Simulation summary

trigonal WCl₆ (space group P3̄1m, No. 162) by evGW@r²SCAN -> computed E_gap 3.9 eV
cubic VCsN₂ (space group Fd3̄m, No. 227), under uniaxial strain of +0.5% in the [110] direction by HSE06 -> computed E_gap 1.2 eV
ZrMoSe4 (space group P2/m) by HSE06 -> computed E_gap 0.0 eV
monoclinic SiH₄ (space group C2/c, No. 15), at a pressure of 2 GPa by GW (G₀W₀@HSE06) -> computed E_gap 8.2 eV
monoclinic C₅H₁₀N₂Te₂ (space group C2/c, No. 15) by HSE06+D3 -> computed E_gap 2.3 eV
monoclinic NiCoRu₆Mo₄ (space group Cm, No. 8), under uniaxial strain of -0.75% in the [001] direction by HISS -> computed E_gap 0.0 eV
CuTe (space group P4/nmm) by PBEsol+SOC -> computed E_gap 0.0 eV
Mo2Mn (space group I4/mmm) by HSE06 (remark: not the ground state) -> computed E_gap 0.0 eV
Ba2HfGeO6 (space group P4/mmm) by MS1 -> computed E_gap 3.1 eV
hexagonal AlCu₂Ca (space group P6₃/mmc, No. 194) by LDA -> computed E_gap 0.0 eV
cubic Hf (space group Fm3̄m, No. 225) by LAK -> computed E_gap 0.0 eV; vs observed: Hf (phase not stated): band gap = 0 eV (a metal, no gap)
monoclinic W₅Mo₅Nb₂ (space group P2/c, No. 13), (001) in-plane biaxial strain of -0.5% by PBEsol -> computed E_gap 0.0 eV
LiAu2F6 (space group P321) by LAK -> computed E_gap 0.0 eV
K2PtF6 (space group P-3m1) by PBEsol -> computed E_gap 2.5 eV
BeZnSiGeAs4 (space group P1) by PBEsol -> computed E_gap 0.6 eV
trigonal LuYN₂ (space group P3̄m1, No. 164) by HSE06 -> computed E_gap 1.0 eV
In2Al2Ga2Te5Se (space group Cm), +4.5% uniaxial strain along [010] by LDA -> computed E_gap 0.5 eV
rhombohedral BiLiO₃ (space group R3c, No. 161), using the LiNbO₃ cell parameters by PBEsol -> computed E_gap 1.1 eV; vs observed: unstrained BiLiO3 (Pccn): optical gap = 1.7 eV (diffuse reflectance)
trigonal Bi₂Ti₃ScP₂ (space group P3̄m1, No. 164), P3m1 atomic arrangement with 2% mixed pairs by LDA -> computed E_gap 0.0 eV
orthorhombic KFr₃Br₄ (space group Cmmm, No. 65), under uniaxial strain of +1.5% in the [010] direction by DD-r²SCANH -> computed E_gap 6.7 eV
cubic FeMnTi₂ (space group Fm3̄m, No. 225) by HISS -> computed E_gap 0.0 eV
orthorhombic ZrCaO₃ (space group Amm2, No. 38) by HSE06 -> computed E_gap 5.2 eV
monoclinic CoAuNa₂O₄ (space group Pm, No. 6), biaxially strained by +2% in the (100) plane, cell otherwise fixed by PBEsol -> computed E_gap 0.5 eV
ScAl4N5 (space group Imm2) by HSE06 -> computed E_gap 4.0 eV; vs observed: Sc0.20Al0.80N (wurtzite, P63mc): band gap = 5.4 eV (film, optical absorption)
HgI (space group I4/mmm), at 1 GPa by DD-RSH-CAM -> computed E_gap 2.1 eV; vs observed: HgI (I4/mmm): band gap = 2.37 eV (at 300 K, by optical absorption, on a single crystal)
monoclinic Re₂Y₂CSi₂ (space group C2/m, No. 12) by vdW-DF3-opt2 -> computed E_gap 0.0 eV
orthorhombic Al₄GaPAs₄ (space group Imm2, No. 44) by HSE06 -> computed E_gap 2.1 eV
MgMn2Rh3 (space group P4/mmm) by LDA -> computed E_gap 0.0 eV
TiZrBi (space group P4/nmm) by PBEsol+U -> computed E_gap 0.0 eV
2H-TaS2 (space group P63/mmc), +1.2% uniaxial strain along [1-100] by optB88-vdW -> computed E_gap 0.0 eV
cubic GaRh (space group P2₁3, No. 198) by PBEsol -> computed E_gap 0.0 eV
tetragonal IrBa₂O₄ (space group I4/mmm, No. 139), (001) in-plane biaxial strain of +2% by r2SCAN -> computed E_gap 0.0 eV; vs observed: IrBa2O4 (I4/mmm): band gap = 0.11 eV (film, 295 K, optical absorption edge)